Computed values

1. Ga3NPSb (P1): SG4 volume 18.8 Å3/atom
2. Pt$_2$S$_3$Se$_3$Zr (P3m1), under 2 GPa: rVV10 volume 20.9 Å3/atom
3. FeMn$_4$Pd$_3$ (P4/mmm): PET-OMat-S (machine-learned potential) volume 14.2 Å3/atom
4. Al$_3$Ca$_2$Ge$_4$Sn (Cm): GGA-PBEsol volume 22.2 Å3/atom
5. CdInSbTe (R3m): DFT-LDA volume 33.7 Å3/atom
6. CPSb$_2$Zr$_4$ (P$\bar{3}$m1): OFR2 volume 19.3 Å3/atom
7. 2H-NbSe$_2$, biaxially strained by +4.5% in the (0001) plane: DFT-LDA volume 22.3 Å3/atom [lab value: unstrained NbSe2 (P63/mmc): volume 21.44 Å³/atom (diffraction)]
8. Mg$_4$Pb$_2$SSe$_5$ (C2/m): MACE-MPA-0+D3(BJ) (machine-learned potential) volume 22.4 Å3/atom